yttrium zirconium sulfide (YZrS2) (R-3m, no. 166) (pressure: 12 GPa) was studied in SevenNet-0 (machine-learned potential) (remark: doubtful: it relaxed to a cell whose proportions differ from the given one's by over 8%), where its atomic volume equals 18 Å³/atom.
Within PET-OMat-S (machine-learned potential), manganese ruthenium cobalt germanide (Mn2RuCoGe2) (P-6m2, no. 187) is found to have an atomic volume of 13 Å³/atom.
Ba2HfTiTe6 (P-3m1) (at 3 GPa) was studied in PET-OMAD-S (machine-learned potential), where its atomic volume equals 29 Å³/atom.
Within PET-MAD-S 1.6 (machine-learned potential), barium mercury phosphide (BaHg2P2) (I4/mmm, no. 139) is found to have an atomic volume of 26 Å³/atom.
Within GGA-PBE, hafnium vanadium oxide (HfV3O8) (Pmm2, no. 25) is found to have an atomic volume of 13 Å³/atom.
Within PET-OMAD-S (machine-learned potential), intermetallic NiCuAl2 (P4/mmm, no. 123) (ε_biax = +3% in the (001) plane) is found to have an atomic volume of 12 Å³/atom.
TaNb3N4 (Imm2) was studied in GGA-PBEsol, where its atomic volume equals 11 Å³/atom.
zinc cadmium tin oxide (Zn3CdSn2O8) (Pm, no. 6) (uniaxial strain ∥ [001]: -1.2%) was studied in PET-OMAD-S+D3(BJ) (machine-learned potential), where its atomic volume equals 12 Å³/atom.
intermetallic TaMoIn6 (P4/mmm, no. 123) (ε_biax = +1.5% in the (100) plane) was studied in GGA-PBE, where its atomic volume equals 21 Å³/atom.
Experiment gives unstrained TiSi2 (Fddd) a volume of 14.14 Å³/atom (diffraction). Within LDA, C54-TiSi2 (ε_biax = +2% in the (001) plane) is found to have an atomic volume of 14 Å³/atom.
As measured, Ta2O5 (Pmmm) has a volume of 12.73 Å³/atom (diffraction). Within MACE-MPA-0+D3(BJ) (machine-learned potential), tantalum oxide (Ta2O5) (Pmmn, no. 59) (remark: doubtful) is found to have an atomic volume of 14 Å³/atom.
Within GGA-PBEsol, Zn3Se2S (Cmc21, no. 36) is found to have an atomic volume of 21 Å³/atom.
Within Tersoff (force field), SiGe (P3m1) is found to have an atomic volume of 21 Å³/atom.
Pd5IrGeSi2 (Amm2) (+1.5% biaxial strain in the (010) plane) was studied in PET-OMAD-S (machine-learned potential), where its atomic volume equals 14 Å³/atom.
Within PET-OMAD-S+D3(BJ) (machine-learned potential), tungsten molybdenum sulfide (WMoS4) (P-6m2, no. 187) (pressure: 3 GPa) is found to have an atomic volume of 16 Å³/atom.
Within SevenNet-0 (machine-learned potential), Sc2InBN4 (P4/mmm, no. 123) is found to have an atomic volume of 11 Å³/atom.
As measured, ZrAl3 (I4/mmm) has a volume of 17.34 Å³/atom (diffraction). Within GGA-PBE, L12 ZrAl3 is found to have an atomic volume of 17 Å³/atom.
Within GGA-PBE, K2OsCl5Br (I4mm) (+3% biaxial strain in the (001) plane) is found to have an atomic volume of 29 Å³/atom.
Experimentally, CuZn (Pm-3m) has a volume of 12.77 Å³/atom (diffraction). Within GGA-PBE, β-brass (CuZn) (Pm-3m) is found to have an atomic volume of 13 Å³/atom.
Within LDA, Al2NP (Pmn21) is found to have an atomic volume of 14 Å³/atom.
Measurements on unstrained CuAlCl4 (Pna21) find a volume of 25.06 Å³/atom (293 K, diffraction). Within MACE-MPA-0+D3(BJ) (machine-learned potential), alpha-CuAlCl4 (uniaxial strain ∥ [001]: -0.5%) is found to have an atomic volume of 24 Å³/atom.
Within r²SCAN, niobium aluminum carbide (Nb3AlC2) (P63/mmc, no. 194) is found to have an atomic volume of 13 Å³/atom.
Within SevenNet-l3i5 (machine-learned potential), CoPdPAs (Pmm2) (remark: doubtful: it relaxed to a cell whose proportions differ from the given one's by over 8%) is found to have an atomic volume of 15 Å³/atom.
indium gallium arsenide (InGaAs2) (Cm, no. 8) (uniaxial strain ∥ [010]: +1.6%) was studied in GGA-PBEsol, where its atomic volume equals 26 Å³/atom.
Within r²SCAN, Ge3Si5C4 (Pm) (-2.4% biaxial strain in the (100) plane) is found to have an atomic volume of 13 Å³/atom.
Ti4C3N (Pm-3m, no. 221) (uniaxial strain ∥ [001]: +1.5%) was studied in PET-MAD-S 1.6 (machine-learned potential), where its atomic volume equals 10 Å³/atom.
Sn4SSe2Te (Pmm2, no. 25) (ε_biax = -2% in the (001) plane) was studied in LDA, where its atomic volume equals 26 Å³/atom.
intermetallic Ru2Ga (P63/mmc, no. 194) was studied in GGA-PBEsol, where its atomic volume equals 14 Å³/atom.
Pb2YNbO6 (Fm-3m) was studied in SevenNet-l3i5 (machine-learned potential), where its atomic volume equals 15 Å³/atom.
In the lab, unstrained CO2 (Pa-3) shows a volume of 14.82 Å³/atom (150 K, diffraction). alpha-cristobalite-like CO2 (ε_biax = -3.6% in the (001) plane) was studied in GGA-PBEsol, where its atomic volume equals 7 Å³/atom.
SnSiGe2O8 (C2/m) (C2/m order with 33% unlike pairs) was studied in GGA-PBE, where its atomic volume equals 10 Å³/atom.
CaRuO2Se (P4/mmm, no. 123) was studied in SevenNet-l3i5 (machine-learned potential), where its atomic volume equals 16 Å³/atom.